With DFT-r2SCAN, we obtain for 4H-zinc sulfide (uniaxially strained by -0.8% along [0001]) a theoretical band-gap energy of 2.79 eV. Experiment gives unstrained ZnS (4H, P63mc) a band gap of 3.85 eV. With DFT-r2SCAN, we obtain for Al5GaP6 (No. 115) (pressure: 3 GPa) an a-axis lattice constant of 3.830 Å, a c of 16.22 Å, a ρ_calc of 2.726 g cm⁻³, a ⟨dNN⟩ of 2.343 Å, a min. Al–1NN distance of 2.341 Å and a longest Al–neighbour distance in the first coordination sphere of 2.345 Å. Calculations on MgGa2SnN4 (I-42m) with PET-OMat-S (machine-learned potential) yield a VRH shear modulus G of 80.18 GPa, an isotropic Young's modulus in the Voigt–Reuss–Hill (VRH) scheme of 202.0 GPa, a c11 of 200.8 GPa, a c12 of 106.8 GPa, a c13 of 108.2 GPa and a c33 of 211.6 GPa. Calculations on SrPd (R-3m) (on the lattice of SrCu) with vdW-DF3-opt2 yield a density of states within about 0.2 eV of the Fermi energy of 0.672 states/eV per atom and an average band velocity magnitude at EF of 2.635 10⁵ m/s. With r²SCAN+D3(BJ)-ATM, we obtain for Al4Au3Pt3Ca2 (No. 65) a volume per atom of 18.3 Å^3/atom. With DFT-PBEsol, we obtain for Zn2HgSeTe2 (No. 156) a VRH shear modulus G of 19.29 GPa, an isotropic Young's modulus in the Voigt–Reuss–Hill (VRH) scheme of 51.17 GPa, a c11 of 75.66 GPa, a c12 of 34.36 GPa, a c13 of 32.81 GPa and a c33 of 92.70 GPa. With mBEEF, we obtain for Hf4AuSiC2 (P-6m2) a formation energy of -0.82 eV/atom. Calculations on silver aluminum sulfide (AgAlS2) (No. 156) with DFT (LDA) (remark: doubtful: it includes the strain energy of another functional's geometry) yield a structural energy difference relative to the R-3m form of 10.28 meV per atom. Calculations on O1-nickel dioxide (uniaxially strained by -1.6% along [1-100]) with DFT (LDA) (remark: doubtful: it relaxed to a cell whose proportions differ from the given one's by over 8%) yield a minimum optical phonon frequency ω_min at the Γ point (imaginary modes negative) of 511.0 cm^-1. Calculations on WSSe (R3m) (+1.5% biaxial strain in the (0001) plane) with r²SCAN+rVV10 yield a theoretical min. direct gap of 1.649 eV. Experiment gives WSSe (alloy, P63/mmc) an optical gap of 1.77 eV (1 layer, micro-photoluminescence peak). With DFT-PBEsol, we obtain for AlCa2N4 (No. 139) a density of states within about 0.2 eV of the Fermi energy of 0.847 states/eV per atom. Calculations on tetragonal potassium niobate (uniaxially strained by -3% along [001]) with LMBJ yield a theoretical min. direct gap of 3.352 eV.